Simulation summary

ordered TaSi0.5Ge0.5 [No. 47]; r²SCAN; computed band gap 0.00 eV
HfZr2N3 (hafnium zirconium nitride) [No. 11], +0.5% axial strain in the [100] direction; GGA-PBE; computed band gap 0.00 eV
ZnBi2SiO6 [R3]; WC; computed band gap 2.87 eV
HoB2 [P6/mmm], +2% biaxial strain in the (0001) plane, other dimensions held; WC; computed band gap 0.00 eV
Cs2NaAlCl6 (cesium sodium aluminum chloride) [No. 225]; HSE06@PBE; computed band gap 5.59 eV
ordered Ga0.5Al1.5O3 [No. 148], -1.5% axial strain in the [0001] direction; GGA-PBEsol; computed band gap 4.78 eV [experiment: Ga0.5Al1.5O3 (alloy, R-3c): band gap = 7.88 eV (film, XPS energy-loss onset)]
ordered W0.5Mo0.5S2, sheet; PBE0@PBE; computed band gap 2.96 eV
Pb3CdSn2S6 (lead cadmium tin sulfide) [No. 65]; GGA-PBEsol; computed band gap 0.00 eV
AgNbS3 (silver niobium sulfide) [No. 146], R3 atomic arrangement with 50% mixed pairs; HSE06@PBE; computed band gap 0.83 eV
Sr2AlNbO6 (strontium aluminum niobium oxide) [No. 123], -3% equibiaxial strain in (100), other strain components zero; PW91; computed band gap 0.45 eV
InAlO3 (indium aluminum oxide) [No. 194], under 1.5 GPa pressure; GW (G0W0@PBEsol); computed band gap 4.17 eV
ordered CuMnAs0.5Sb0.5 [No. 11], -4.5% strain along [100], no Poisson relaxation; GGA-PBE; computed band gap 0.00 eV
ZnTe (zinc telluride) [No. 181]; PBE+D3; computed band gap 0.53 eV [experiment: ZnTe (F-43m): band gap = 2.39 eV (2 K)]
Ni3Co3Al2 intermetallic [No. 187]; GGA-PBEsol; computed band gap 0.00 eV
chalcopyrite CdSiAs2, +3% biaxial strain parallel to (001); WC; computed band gap 0.29 eV [experiment: unstrained CdSiAs2 (chalcopyrite, I-42d): band gap = 1.55 eV]
CoNi2B3 (cobalt nickel boride) [No. 12], under 6 GPa pressure; LDA; computed band gap 0.00 eV
Sc2Ru3Ni3C2 (scandium ruthenium nickel carbide) [No. 115], -2% biaxial strain parallel to (001); GGA-PBE; computed band gap 0.00 eV
SnSi2O6 [C2], -1% uniaxial strain along [100]; PBE0@PBE; computed band gap 5.84 eV
ScTaO4 [Cmc21], at 6 GPa; r²SCAN; computed band gap 4.30 eV
ordered TaTiSi1.5Ge0.5 [No. 6], in the W2Ti2Si3Ge lattice; GGA-PBE; computed band gap 0.00 eV
WMo2ReS8 (tungsten molybdenum rhenium sulfide) [No. 25], +2.4% axial strain in the [010] direction; GFN1-xTB (tight binding) (remark: doubtful: it relaxed to a cell whose proportions differ from the given one's by over 8%); computed band gap 0.00 eV
HfGe3O8 [Cmmm], -1.2% biaxial strain in the (001) plane; r²SCAN; computed band gap 2.77 eV
In2AlB3P6 [No. 174]; r2SCAN+rVV10; computed band gap 0.00 eV
NiIn2SnO6 (nickel indium tin oxide) [No. 187], +1.2% biaxial strain parallel to (0001); vdW-DF2; computed band gap 0.00 eV
NiO2, sheet; HSE (remark: doubtful: the step to a band edge, which was taken from another method's bands, may not hold here); computed band gap 2.93 eV
In2AlBC2 [No. 187], under 2 GPa pressure; GGA-PBEsol; computed band gap 0.00 eV
ordered Mg0.25Cd0.5Zn0.25Se [No. 82]; HSE06@PBE; computed band gap 1.94 eV
rock-salt CaSe, under +3.38% shear between [001] and [110]; B3PW91; computed band gap 3.30 eV [experiment: unstrained CaSe (NaCl structure, Fm-3m): band gap = 3.85 eV (2 K, indirect, X-Gamma)]
Y3AlN4 (yttrium aluminum nitride) [No. 8]; GGA-PBEsol; computed band gap 1.74 eV
HfSe2, sheet; HSE; computed band gap 1.18 eV
MoSe2, sheet; revPBE+SOC; computed band gap 1.29 eV
Ga3AlP2As2 [Pmm2]; GW (G0W0@PBE); computed band gap 1.82 eV